* InAlGa2Se6 [Cm]: HSE06 average volume per atom 23.8 A^3/atom
* Ga₃AlPt₄Ge₄ [No. 215], +1% [001] uniaxial strain: r2SCAN average volume per atom 17.6 A^3/atom
* SrPbCu2Sb2 [P-3m1]: PBEsol average volume per atom 24.5 A^3/atom
* In₂CuLiTe₃Se [No. 8]: PET-OMat-S (machine-learned potential) average volume per atom 30.7 A^3/atom
* Ru₂SrAs₂ [No. 139]: PBEsol average volume per atom 19.0 A^3/atom
* zinc-blende BeTe: PBEsol average volume per atom 22.1 A^3/atom
* CsCl-type GaCo: OFR2 average volume per atom 11.3 A^3/atom [lab value: volume 11.92 Å³/atom (diffraction)]
* TlSe-type InGaTe2 [I4/mcm]: HISS average volume per atom 30.6 A^3/atom